Simulation summary

r2SCAN+D3(BJ) run on hexagonal Li1 S1 (P6₃/mmc, #194) finished: formation energy per atom = -1.2 eV/atom
PBEsol+D3 run on CO₂-III, at 4 GPa finished: volume = 11 A^3/atom [experimental value: CO2 (Pa-3) at ambient pressure: volume = 14.82 Å³/atom (150 K, diffraction)]
DFT-PBEsol run on tetragonal Fe1 Ga3 (P4₂/mnm, #136), -0.75% uniaxial strain along [100] finished: me* = 0.87 m_0
DFT-HSE06 run on rhombohedral Co1 Ge2 Ni1 Si2 (R3m, #160), +3% biaxial strain in the (0001) plane finished: electronic DOS in a window of about ±0.2 eV centered on the Fermi energy = 0.165 states/eV per atom
LAK run on CrAu5 (C2/m) finished: magnetic moment = 0.0 μB per atom
DFT-HSE06 run on hexagonal Al1 C2 Nb5 (P6̄m2, #187) (remark: doubtful: it includes the strain energy of another functional's geometry) finished: formation energy per atom = -0.5 eV/atom
DFT-HSE06 run on monoclinic Cl2 Hg1 S1 Sb2 Se1 (Cm, #8) finished: strong optical absorption onset E_onset at 10 μm⁻¹ = 1.792 eV, power reflection coefficient at 589 nm = 36.61 %, real part of the complex refractive index at 589 nm = 3.776, extinction coefficient κ (λ = 589 nm) = 1.008, real part of the complex refractive index at 193 nm = 1.116, extinction coefficient κ (λ = 193 nm) = 1.952
DFT-HSE06 run on AgGaSe2 (P42/m), on the lattice of AgAlSe2 finished: calculated Eg (direct) = 3.542 eV, Hill shear modulus = 3.82 GPa, VRH-averaged elastic modulus E = 9.72 GPa, elastic constant C11 = 14.04 GPa, elastic constant C12 = -2.28 GPa, elastic constant C13 = 3.32 GPa [experimental value: unstrained AgGaSe2 (I-42d): band gap = 1.8 eV (powder, optical band gap)]
PET-OMat-S (machine-learned potential) run on hexagonal Ge1 Mn2 Rh3 (P6₃/mmc, #194) (remark: not the ground state) finished: volume = 15 A^3/atom
DFT-PBEsol run on B11 TiAu, +3% biaxial strain in the (110) plane, other dimensions held finished: electronic DOS in a window of about ±0.2 eV centered on the Fermi energy = 0.554 states/eV per atom, average electron speed at the Fermi level = 3.867 10⁵ m/s, strain energy per atom = 31.63 meV per atom, mean in-plane stress σ∥ (positive = tensile) = 9.749 GPa
DFT-HSE06 run on orthorhombic Al1 Ir6 Li5 (Immm, #71) finished: volume = 12 A^3/atom
DFT-r2SCAN run on TaCo2 (Fd-3m), -4.5% uniaxial strain along [111], other dimensions held (remark: doubtful: the cells may be in different spin or electronic states, so their differences needn't come from the stated change) finished: magnetic moment = 0.3 μB per atom